DFT results

wurtzite-derived MgGeN2, Co-for-Ge substitution, substitution level 1/8 / r2SCAN+rVV10 / substitutional energy 3.15 eV
BaYCo4P4 (barium yttrium cobalt phosphide) (P4/mmm, tetragonal) / DFT-HSE06 (remark: doubtful: it includes the strain energy of another functional's geometry) / formation enthalpy -0.75 eV atom⁻¹
VRu2Si (vanadium ruthenium silicide) (P4/mmm, tetragonal), Ti-for-vanadium substitution, substitution level 1/8 / DFT-HSE06 (remark: doubtful) / DOS near EF (about ±0.4 eV) 0.118 states/eV per atom / spin polarization near EF 77.93 % / total spin magnetic moment of the cell 7.028 Bohr magnetons
Y4AuGaO (yttrium gold gallium oxide) (P2_1/m, monoclinic), neutral Ga-on-Y antisite (next to 1 O), calculated in a cell of 28 atoms / optB88-vdW / DOS near EF (about ±0.4 eV) 0.535 states/eV per atom
SrVCoP2 (strontium vanadium cobalt phosphide) (I-4m2, tetragonal) / vdW-DF-cx / DOS near EF (about ±0.2 eV) 0.844 states/eV per atom / spin polarization near EF 27.00 % / maximum atom-resolved spin moment 0.425 Bohr magnetons
MgVO3 (magnesium vanadium oxide) (Cmcm, orthorhombic), (110) face, film 14.0 angstroms in thickness / DFT-HSE06 / average distance from each atom to its closest neighbor 1.787 Å / slab thickness between the outermost nuclei 12.64 Å / minimum nearest-neighbour distance 1.631 Å
A15 Ta / DFT-PBEsol / mean atomic volume 18.1 Å^3/atom [lab value: Ta (P-421m): volume = 18.41 Å³/atom (diffraction)]
Zn5S3Se2 (R3m, rhombohedral), P-for-S substitution (site 2 of 3), P doping level: 11.1% / DFT-HSE06 / calculated HOMO-LUMO energy gap ΔEHL 0.000 eV